Computed values

Q: What does r²SCAN give for Na$_2$NiPd$_2$Se$_4$ in Fmmm, no. 69?
A: The crystallographic density D$_x$ is 5.234 g/cm³, the average nearest-neighbour interatomic distance is 2.533 Å, the lattice parameter a is 5.978 Å, the b-axis length is 11.12 Å, the c-axis lattice parameter is 12.09 Å and the mean bond length at the Pd site for 4-fold coordination is 2.465 Å.

Task: estimate the MN15-L result for AgCdSr$_2$ in Amm2, no. 38.
Answer: calculated band gap E$_g$ 0.00 eV

Task: estimate the r²SCAN result for Ga$_2$Pt$_2$ScSr in P-3m1, no. 164.
Answer: (ρλ)_c 32.18 10⁻¹⁶ Ω m²

In the lab, unstrained BaMoO4 (I41/a) shows a volume of 16.67 Å³/atom (298 K, diffraction).
Q: What does vdW-DF3-opt1 give for tetragonal barium molybdate (under biaxial strain of -0.75% in the (001) plane)?
A: The volume is 16.2 A^3/atom.